[PBE] NbIrGe [Pnma], (001) plane strained biaxially by -0.75%: mean atomic volume = 15.7 Å³ per atom; vs experimental value: unstrained NbIrGe (Pnma): volume 15.52 Å³/atom (diffraction)
[r2SCAN] LuYSc2O6 [P4/mmm]: theoretical smallest direct gap = 3.001 eV
[r2SCAN] CsCl-type SnSb [Pm-3m]: E_form = 0.26 eV per atom
[LDA] trigonal Se [P3221], +2.25% shear strain between [1-100] and [0001] (remark: without LO-TO splitting): highest phonon wavenumber at q = 0 (without LO–TO splitting) = 200 cm-1; vs experimental value: unstrained Se (P3221): highest zone-centre phonon 237 cm⁻¹ (Raman-active A1 mode)
[r2SCAN] MgIn2HfO6 [P-3m1]: mass per unit volume = 6.926 g/cc, mean distance to the closest neighbouring atom = 2.089 Å, lattice constant a = 3.481 Å, length of lattice vector c = 12.07 Å, mean first-shell distance ⟨R⟩ for the In site = 1.994 Å
[PBE] CsInNb2O7 [P4/mmm]: mean atomic volume = 15.7 Å³ per atom
[RPBE+U] Pr2NiTiO6 [Fm-3m], at 12 GPa: magnetic moment per atom = 0.60 Bohr magnetons per atom
[PBE] Ga2NP [P3m1], -1% biaxial strain in the (0001) plane: lattice constant a = 3.519 Å, length of lattice vector c = 5.926 Å, mass per unit volume = 4.818 g/cc, mean distance to the closest neighbouring atom = 2.082 Å, minimum first-shell coordination distance d_min of N = 1.977 Å, longest N–X distance (X = first-shell neighbor) = 2.108 Å
[PET-OMat-S (machine-learned potential)] ReO3-type molybdic anhydride [Pm-3m]: mean atomic volume = 13.9 Å³ per atom; vs experimental value: MoO3 (Pnma): volume 12.69 Å³/atom (diffraction)
[PBEsol] InAl3Sb2As2 [Amm2]: mean atomic volume = 27.2 Å³ per atom
[PET-OMat-S (machine-learned potential)] TaMo2CN2 [Cm], biaxially strained by +1.6% in the (100) plane, cell otherwise fixed: energy relative to the unstrained structure = 13.00 meV/atom, mean in-plane stress (negative in compression) = 11.90 GPa
[PET-MAD-S 1.6 (machine-learned potential)] SnSiO4 [P21], (010) plane strained biaxially by -1.5%: energy relative to the unstrained structure = 1.218 meV/atom, mean in-plane stress (negative in compression) = -0.912 GPa